First-principles data

Task: estimate the LAK result for ordered InP₀.₅Sb₀.₅ (R3m).
Answer: formation energy -0.33 eV per atom

Task: estimate the PBEsol result for W3GeV5 (Fmm2) (remark: doubtful: it includes the strain energy of another functional's geometry).
Answer: formation energy -0.04 eV per atom

Q: What does PBEsol give for YSc₂AlN₄ (Cm) ((001) plane strained biaxially by -1%)?
A: The longest distance from Sc to its first shell of neighbours is 2.526 Å and the strain normal to the (001) plane is 1.047 %.

Q: What does PBE+D3(BJ) give for ordered MoSe₀.₅Te₁.₅ (P3m1) (-2.25% biaxial strain parallel to (0001), zero out-of-plane strain)?
A: The mean in-plane stress, positive in tension is -4.468 GPa.

Q: What does r²SCAN give for NbWO₅ (I4mm) (P = 2 GPa)?
A: The volume is 18.1 Å³ per atom.

Task: estimate the r²SCAN result for K₂TaNbO₆ (Fm3̄m).
Answer: formation energy -2.82 eV per atom

Q: What does MACE-MPA-0 (machine-learned potential) give for CdMgSn₂O₆ (R3)?
A: The volume is 12.5 Å³ per atom.

Task: estimate the PET-OMat-S (machine-learned potential) result for TiCo2NiSi2 (Pmc21) (remark: without LO-TO splitting).
Answer: highest zone-center phonon frequency 416 cm⁻¹

Q: What does PBEsol give for Ge2SnSiO8 (Pmmm)?
A: The lattice constant a is 2.921 Å, the lattice constant b is 6.337 Å, the lattice constant c is 6.342 Å, the density is 5.940 g/cm³ and the mean distance to the nearest neighbour is 1.870 Å.

Task: estimate the PET-OMat-S (machine-learned potential) result for Ge4Si5C5 (Cm).
Answer: formation energy 0.46 eV per atom

Task: estimate the PBEsol result for PdPtTe₂ (Pmmm) (uniaxially strained by -1.5% along [001]) (remark: doubtful).
Answer: lattice constant c 6.670 Å

Task: estimate the PBE result for W₂MoSi₆ (C222).
Answer: longest distance from Si to its first shell of neighbours 2.695 Å

Measurements on unstrained SiO2 (P42/mnm) find an optical gap of 8.75 eV (single crystal, 290 K, optical absorption threshold).
Q: What does HSEsol give for low cristobalite (silicon(IV) oxide) ((001) plane strained biaxially by +2.4%)?
A: The computed smallest direct gap is 7.254 eV.

Q: What does PBE+U give for CuCoMnF6 (P-31c)?
A: The formation energy is -2.36 eV per atom.

When GeSe (Pnma) is measured, the volume is 22.57 Å³/atom (diffraction).
Task: estimate the LDA result for rock-salt germanium(II) selenide.
Answer: volume 20.9 Å³ per atom

Q: What does PBE give for SnGe (R-3m) (+2.25% uniaxial strain along [11-20])?
A: The lattice constant a is 4.393 Å, the lattice constant c is 21.42 Å, the density is 5.249 g/cm³, the mean distance to the nearest neighbour is 2.597 Å, the shortest distance from Ge to its first shell of neighbours is 2.503 Å and the longest distance from Ge to its first shell of neighbours is 2.708 Å.

Measurements on unstrained NaAlSi (P4/nmm) find a volume of 21.03 Å³/atom (diffraction).
Q: What does PET-MAD-S 1.6 (machine-learned potential) give for NaAlSi (P4/nmm) (uniaxially strained by -0.75% along [001])?
A: The volume is 20.5 Å³ per atom.

Q: What does PBEsol give for PtZnAl₂ (P3̄m1)?
A: The density of states within about 0.2 eV of the Fermi level is 0.449 states/eV per atom and the mean Fermi velocity is 8.315 10⁵ m/s.

Task: estimate the PET-OMat-S (machine-learned potential) result for Pt₂Cu₂InAl (P6̄m2).
Answer: lowest optical phonon at the zone centre (negative if imaginary) -54.07 cm⁻¹

Task: estimate the PBE result for ordered Sn₀.₁₂₅Ge₀.₈₇₅ (Pmm2).
Answer: formation energy 0.03 eV per atom

Q: What does LDA give for SnGe3 (P-4m2) (+2% biaxial strain in the (100) plane, other dimensions held)?
A: The lowest optical phonon at the zone centre (negative if imaginary) is 68.11 cm⁻¹.

Q: What does PBEsol give for VTi₂ZrN₄ (P2/m)?
A: The computed band gap is 0.00 eV.

Task: estimate the r²SCAN+rVV10 result for AlB2N3 (C2/m) (at 1.5 GPa).
Answer: lattice constant a 13.17 Å, lattice constant b 2.645 Å, lattice constant c 8.168 Å, density 2.526 g/cm³, mean distance to the nearest neighbour 1.491 Å and shortest distance from N to its first shell of neighbours 1.416 Å

Q: What does PBE give for ordered Zn₀.₂₅Cd₀.₇₅O (P4̄3m) ((111) plane strained biaxially by -1%)?
A: The energy relative to the unstrained cell is 1.589 meV/atom.